DFT results

## LaTaGe (space group P4/nmm, no. 129), (100) surface plane, 10.1 Å film
HSEsol results
theoretical E_g: 0.00 eV

## SrPtAs (space group P-6m2, no. 187), (11-20) surface plane, 8.5 Å film
r²SCAN+SOC results
theoretical E_g: 0.00 eV
expt.: bulk SrPtAs (P63/mmc): band gap = 0 eV (a metal, no gap)

## CdZnS2, (110)-oriented film, about 10 Å thick ({21-30} on the underlying hexagonal axes), with O for the outermost S
HISS results
theoretical E_g: 3.53 eV

## AgTeSe4 (space group P2/c, no. 13)
optPBE-vdW results
theoretical E_g: 0.00 eV

## BaN3Cl (space group P21/m, no. 11)
DFT-PBEsol results
theoretical E_g: 4.05 eV

## MgHg2S3 (space group Imm2, no. 44), (010) surface plane, 18.4 Å film
DFT (LDA) results
theoretical E_g: 0.86 eV

## InAl2PSb2 (space group P3m1, no. 156), (11-20) surface plane, 10.7 Å film
HISS results
theoretical E_g: 1.30 eV

## Pd8InAl2 (space group C2/m, no. 12), (100) surface plane, 6.4 Å film
DFT-HSE06 results
theoretical E_g: 0.00 eV

## MnFe5Al6 (space group Cmmm, no. 65), (010) surface plane, 18.2 Å film
DFT-r2SCAN results
remark: doubtful
theoretical E_g: 0.00 eV

## MnCoSn4 (space group I422, no. 97)
DFT-HSE06 results
theoretical E_g: 0.00 eV

## VMnFeCo (space group F-43m, no. 216), (110) surface plane, 6.0 Å film
DFT-r2SCAN results
remark: doubtful
theoretical E_g: 0.00 eV

## Cu2SnS3, (010)-oriented film, about 11 Å thick (on the ordered crystal's own axes), with O for the outermost S
DFT-r2SCAN results
theoretical E_g: 0.00 eV